Simulation summary

[PBEsol+D3] SOI2 in P2_1/m: mean atomic volume = 27.0 Å³/atom
[LDA] K2MgSiTe4 in I-4: mean atomic volume = 33.6 Å³/atom
[PBEsol] MgSeO4 (magnesium selenate) in I-4: mean atomic volume = 18.7 Å³/atom
[MS1] Cs4AuCuAs2 in C2/m: mean atomic volume = 37.1 Å³/atom
[PBEsol] Fr2NbSeI5 in I4mm: mean atomic volume = 40.5 Å³/atom
[PET-OMAD-S (machine-learned potential)] B2NP in P3m1, at 16 GPa: mean atomic volume = 8.1 Å³/atom
[LDA] Nb2CN in Pmmn: mean atomic volume = 10.6 Å³/atom
[r²SCAN+D3(BJ)] TaNbVW in F-43m: mean atomic volume = 16.0 Å³/atom
[SevenNet-0 (machine-learned potential)] Cu2Sb-type MnAlGe in P4/nmm, -1% uniaxial strain along [001]: mean atomic volume = 15.0 Å³/atom; vs measured: unstrained MnAlGe (P4/nmm): volume = 15.15 Å³/atom (diffraction)
[HSE06] NiCo2Si2 in P3m1: mean atomic volume = 11.4 Å³/atom
[LDA] BN (boron nitride) in P-6m2: mean atomic volume = 8.7 Å³/atom; vs measured: BN (F-43m): volume = 5.91 Å³/atom (diffraction)
[GFN1-xTB (tight binding)] In2AlP2As in P3m1, under biaxial strain of +1% in the (0001) plane: mean atomic volume = 24.7 Å³/atom
[PET-OMAD-S (machine-learned potential)] CuSiAsS in R3m: mean atomic volume = 18.7 Å³/atom
[r²SCAN+D3(BJ)-ATM] Cs5CuO2Te in P4/mmm, under an applied pressure of 1.5 GPa: mean atomic volume = 34.9 Å³/atom
[PET-OMat-S (machine-learned potential)] Sn8S3SeTe4 in R-3m: mean atomic volume = 29.1 Å³/atom
[rVV10] Ga2Sb2S3Te3 in R-3m: mean atomic volume = 25.9 Å³/atom